Computed values

Calculations on rhombohedral HgMnO₃ with DFT (PBE) yield a heat of formation of -1.0 eV/atom. Calculations on the titanium tantalum carbide TiTaC₂ (P4/mmm, tetragonal) with r2SCAN meta-GGA yield a heat of formation of -0.9 eV/atom. With DFT (PBE), we obtain for spinel CdCr2O4 (Fd-3m) a heat of formation of -1.7 eV/atom. Measurements on HfVF6 (Fm-3m) find a volume of 16.25 Å³/atom (diffraction). Calculations on the hafnium vanadium fluoride HfVF₆ (Fm3̄m, cubic) with r2SCAN meta-GGA yield a volume of 17 Å3/atom.